{"compound": "Sn₃GeO₈", "space_group": "C2/m, no. 12", "system": "biaxial ε∥ = -3%, (001) plane", "method": "GGA-PBEsol", "volume per atom [A^3/atom]": 11.2}
{"compound": "NaInO2", "space_group": "R-3m", "system": "+2.4% biaxial strain in the (0001) plane", "method": "GLLB-SC", "calculated min. direct gap [eV]": 4.114, "lab value": "unstrained NaInO2 (rhombohedral delafossite, R-3m): band gap = 3.9 eV (powder, diffuse reflectance spectroscopy)"}
{"compound": "In2SiGeO7", "space_group": "Cm", "system": "+1.6% uniaxial strain along [001]", "method": "HSE06@PBE", "calculated min. direct gap [eV]": 4.248}
{"compound": "zirconium platinum selenide (ZrPt₂Se₆)", "space_group": "P3̄m1, no. 164", "system": "biaxial ε∥ = +1.2%, (0001) plane", "method": "rev-vdW-DF2", "volume per atom [A^3/atom]": 22.5}
{"compound": "rutile HfO2", "space_group": "P42/mnm", "method": "revPBE", "calculated min. direct gap [eV]": 3.877, "lab value": "HfO2 (phase not stated): smallest direct gap = 5.9 eV"}
{"compound": "cadmium magnesium chloride (CdMgCl₄)", "system": "2D form, +3.2% in-plane biaxial strain", "method": "GGA-PBE", "calculated band-gap energy [eV]": 4.03}
{"compound": "Mn-Fe-Pd-Ni compound MnFe₂Pd₂Ni₇", "space_group": "P4mm, no. 99", "method": "GGA-PBEsol", "volume per atom [A^3/atom]": 11.5}
{"compound": "Pd₄GeV", "space_group": "P6̄m2, no. 187", "method": "MACE-MPA-0 (machine-learned potential)", "remark": "without LO-TO splitting", "highest Γ-point phonon frequency [cm-1]": 193}
{"compound": "Sn₆PAs₃", "space_group": "R3̄m, no. 166", "method": "PBE+D3(BJ)", "remark": "doubtful", "D(E) averaged from about 0.2 eV below to about 0.2 eV above EF [states/eV per atom]": 0.276}
{"compound": "α′-Ag₃In", "system": "biaxial ε∥ = +0.5%, (110) plane", "method": "GGA-PBEsol", "calculated band-gap energy [eV]": 0.00}
{"compound": "potassium scandium niobium oxide (KScNb₂O₆)", "space_group": "P4/mmm, no. 123", "method": "MACE-MPA-0 (machine-learned potential)", "remark": "without LO-TO splitting", "highest Γ-point phonon frequency [cm-1]": 707}
{"compound": "Rb-Li-Au compound RbLiAu₂", "space_group": "P4/mmm, no. 123", "method": "r²SCAN", "D(E) averaged from about 0.2 eV below to about 0.2 eV above EF [states/eV per atom]": 0.172}
{"compound": "Na₂Au₂TeSe", "space_group": "P4mm, no. 99", "method": "GGA-PBEsol", "volume per atom [A^3/atom]": 22.8}
{"compound": "Cu₄Ga₄S₃Se₅", "space_group": "P3m1, no. 156", "method": "PBE+D3(BJ)", "calculated band-gap energy [eV]": 0.00}
{"compound": "potassium scandium titanium oxide (KScTi₂O₆)", "space_group": "I4̄2m, no. 121", "system": "under an applied pressure of 3 GPa", "method": "CHGNet 0.3.0 (machine-learned potential)", "volume per atom [A^3/atom]": 11.1}
{"compound": "Al₃Ga₂Sb₃As₂", "space_group": "R3m, no. 160", "method": "LDA", "formation energy from the elements [eV/atom]": -0.24}